Simulation summary

Hg3CdSe4 (space group R3m) was studied in r2SCAN+D3(BJ)-ATM, where its ΔEf equals -0.37 eV per atom.
Within PBEsol, NiCu3 (space group I4/mmm) is found to have a near-Fermi-level density of states (DOS, window half-width ≈ 0.2 eV) of 0.463 states/eV per atom, a mean Fermi speed of 5.409 10⁵ m/s, a direction-averaged Drude plasma frequency of 6.175 eV, an ωp (basal plane) of 6.010 eV, a c-axis Drude plasma frequency of 6.491 eV and a ρ0λ averaged over transport directions of 8.084 10⁻¹⁶ Ω m².
Within HSEsol, TaP2 (space group Immm) is found to have a near-Fermi-level density of states (DOS, window half-width ≈ 0.2 eV) of 0.074 states/eV per atom.
AlGa2As3 (space group C222) was studied in evGW@r2SCAN, where its calculated energy band gap equals 1.81 eV.
Within HSE03, vanadium pentoxide (V2O5) (space group Cc) is found to have an average volume per atom of 17.7 Å^3/atom. In experiments on V2O5 (Pmmn), the volume is 12.80 Å³/atom (292 K, diffraction).
AlIn4PAs4 (space group R3m) (-2% uniaxial strain along [11-20]) was studied in r²SCAN, where its strain energy equals 2.999 meV atom⁻¹ and its uniaxial tensile stress (negative in compression) equals -1.809 GPa.
AlZn2Rh (space group I-4m2) was studied in PBEsol, where its ΔEf equals -0.46 eV per atom.
Within PET-OMAD-S (machine-learned potential), RhSrSb (space group P6_3/mmc) is found to have a frequency of the lowest Γ-point optical mode (negative values denote imaginary frequencies) of 53.37 1/cm.
Within r²SCAN, Zn2Co2Ge (space group P-3m1) is found to have a ΔEf of 0.03 eV per atom.
Within optB88-vdW, AgPt2Ir (space group Pmmm) is found to have a frequency of the lowest Γ-point optical mode (negative values denote imaginary frequencies) of 86.82 1/cm.
CdBe2S2Se (space group C222) was studied in r²SCAN, where its ρ equals 4.431 g cm⁻³, its mean distance to the closest neighbouring atom equals 2.248 Å, its lattice constant a equals 3.498 Å, its b equals 6.806 Å, its unit-cell parameter c equals 8.610 Å and its mean bond length between the Be site and its 2 nearest neighbours equals 2.146 Å.
NiSr (space group P6_3/mmc) was studied in PBEsol, where its bulk modulus K equals 46 GPa.
Zn2RhTa (space group P4mm) was studied in PET-OMat-S (machine-learned potential), where its ΔEf equals -0.24 eV per atom.
Within PET-OMAD-S (machine-learned potential), Ni2LaP2 (space group I4/mmm) (remark: without LO-TO splitting) is found to have a highest Γ-point phonon frequency of 307 1/cm.
Within r2SCAN+D4, copper(I) tetracyanoborate (CuBC4N4) (space group P-43m) (-0.8% biaxial strain in the (001) plane) is found to have a strain energy of 0.137 meV atom⁻¹ and a direction-averaged in-plane stress σip (positive for tension) of -0.176 GPa.
Within r²SCAN, Al4SbAsBi2 (space group I-4) is found to have a hole eff. mass (directional harmonic avg.) of 0.158 m₀.